| Compound | Space group | Case | Functional | Remark | Result | measured |
|---|---|---|---|---|---|---|
| cubic Li2InPb | Fm-3m, cubic | - | GGA-PBEsol | - | mean atomic volume 20 Å3/atom | - |
| cubic Mg3Pt3As4 | P-43m, cubic | - | GGA-PBE | - | density of states N(E) averaged over approximately EF ± 0.2 eV 0.522 states/eV per atom | - |
| monoclinic Cd3ZnS4 | Cm, monoclinic | +2.4% uniaxial strain along [100], other dimensions held | PBE+D3(BJ) | - | calculated Eg 1.2 eV | - |
| monoclinic MgZn5O6 | Cm, monoclinic | +1.6% biaxial strain in the (001) plane | vdW-DF-cx | - | hole conductivity effective mass (directional harmonic mean) 0.615 m0; E_strain 3.236 meV/atom; avg. in-plane stress (+ = tension) 2.844 GPa | - |
| trigonal VSn2S6 | P-3m1, trigonal | - | GGA-PBEsol | - | density of states N(E) averaged over approximately EF ± 0.2 eV 0.291 states/eV per atom; near-EF spin polarization 83.80 %; max. atomic spin moment ms 1.462 μB | - |
| tetragonal La2PbSnO6 | P4/mmm, tetragonal | - | MACE-MPA-0 (machine-learned potential) | without LO-TO splitting | top zone-centre optical mode 624 cm-1 | - |
| monoclinic Pt3PdGe4 | Pm, monoclinic | +2% uniaxial strain along [010], other dimensions held | r²SCAN | - | density of states N(E) averaged over approximately EF ± 0.2 eV 0.256 states/eV per atom; E_strain 3.979 meV/atom; applied uniaxial stress (σ > 0 for tension) 4.057 GPa | - |
| tetragonal HfNi2Si2 | I4/mmm, tetragonal | -1.6% biaxial strain in the (001) plane | GGA-PBEsol | - | density of states N(E) averaged over approximately EF ± 0.2 eV 0.581 states/eV per atom | - |
| tetragonal RbNiFeAs2 | I-4m2, tetragonal | - | GGA-PBEsol | - | density of states N(E) averaged over approximately EF ± 0.2 eV 0.519 states/eV per atom | - |
| hexagonal Pd2CoNiGe2 | P-6m2, hexagonal | - | PET-OMat-S (machine-learned potential) | without LO-TO splitting | top zone-centre optical mode 269 cm-1 | - |
| rhombohedral InAlTe2 | R-3m, rhombohedral | +1.2% uniaxial strain along [11-20] | GGA-PBEsol | - | mean atomic volume 28 Å3/atom | - |
| tetragonal Mo2CuNiAl8 | P4/mmm, tetragonal | -3.6% biaxial strain in the (100) plane | EAM (force field) | - | E_strain 3.331 meV/atom; avg. in-plane stress (+ = tension) -0.929 GPa | - |
| tetragonal Fe3Co2Ni | P4/mmm, tetragonal | - | GGA-PBEsol | doubtful: it includes the strain energy of another functional's geometry | formation energy 0.0 eV per atom | - |
| hexagonal TaNbN2 | P-6, hexagonal | - | PET-OMAD-S (machine-learned potential) | - | mean atomic volume 11 Å3/atom | - |
| monoclinic TaNb3N4 | C2, monoclinic | +0.75% shear strain between [100] and [001] | GGA-PBEsol | doubtful: the k-points may have missed a band edge, or a crossing of bands | hole conductivity effective mass (directional harmonic mean) 0.816 m0 | - |
| tetragonal RuAl2 | I4/mmm, tetragonal | -1% uniaxial strain along [100] | GGA-PBEsol | without LO-TO splitting | top zone-centre optical mode 452 cm-1 | - |
| monoclinic In2Ga2PAs3 | Cm, monoclinic | - | GGA-PBEsol | - | a 13.72 Å; b-axis lattice constant 4.111 Å; unit-cell edge length c 7.123 Å; ρ 5.243 g/cm³; average nearest-neighbour interatomic distance 2.477 Å; conventional unit cell angle β 99.96 deg | - |
| orthorhombic NbW3S8 | Pmm2, orthorhombic | +2.4% uniaxial strain along [001] | PBE+D3(BJ) | - | mean atomic volume 18 Å3/atom | - |
| tetragonal SnSi7 | P-4m2, tetragonal | - | GGA-PBEsol | - | mean atomic volume 22 Å3/atom | - |
| orthorhombic Fe3Co | Cmmm, orthorhombic | - | MEAM (force field) | - | mean atomic volume 12 Å3/atom | - |
| trigonal W5HfCN5 | P3m1, trigonal | - | PET-OMAD-S (machine-learned potential) | - | lowest zone-center optical phonon frequency (negative if imaginary) 32.88 cm-1 | - |
| rhombohedral TaWMoN3 | R3, rhombohedral | +0.75% biaxial strain in the (0001) plane | r²SCAN | - | density of states N(E) averaged over approximately EF ± 0.2 eV 0.483 states/eV per atom; E_strain 2.291 meV/atom; avg. in-plane stress (+ = tension) 4.843 GPa | - |
| monoclinic Zr3GeO8 | Cm, monoclinic | - | rigid-ion Morse (force field) | - | lowest zone-center optical phonon frequency (negative if imaginary) -31.20 cm-1 | - |
| Cu5CoSn2 | Pmm2 | - | MACE-MPA-0 (machine-learned potential) | - | lowest zone-center optical phonon frequency (negative if imaginary) 79.68 cm-1 | - |
| hexagonal Fe2Ge | P63/mmc, hexagonal | - | AM05 | doubtful: it includes the strain energy of another functional's geometry | formation energy -0.1 eV per atom | - |
| cubic KNbCl6 | F-43m, cubic | +0.8% biaxial strain in the (001) plane | GLLB-SC | - | calculated smallest direct gap 3.693 eV | - |
| fcc Ni | - | - | GGA-PBE | - | average nearest-neighbour interatomic distance 2.487 Å; a 3.518 Å; mean Ni-site bond distance (CN = 12) 2.487 Å | a = 3.52 Å (cubic, 300 K) |
| PtMg2 | Fm-3m | - | GGA-PBEsol | - | formation energy -0.5 eV per atom | PtMg2 (I4/mcm): formation enthalpy -195.6 kJ/mol (powder, 298 K, solution calorimetry in tin) |
| MoGePt | I4mm | - | LAK | doubtful: it includes the strain energy of another functional's geometry | formation energy 0.0 eV per atom | - |
| trigonal Ga2AlSb3 | P3m1, trigonal | +1% biaxial strain in the (10-10) plane | GGA-PBEsol | - | lowest zone-center optical phonon frequency (negative if imaginary) 28.14 cm-1 | - |
| Li2AlBZrO6 | R3m | - | PBE0@PBE | - | calculated smallest direct gap 5.456 eV | - |
| orthorhombic Zr3N2O3 | Cmc21, orthorhombic | +2.25% biaxial strain in the (001) plane | MACE-MPA-0 (machine-learned potential) | - | E_strain 14.02 meV/atom; avg. in-plane stress (+ = tension) 6.551 GPa | - |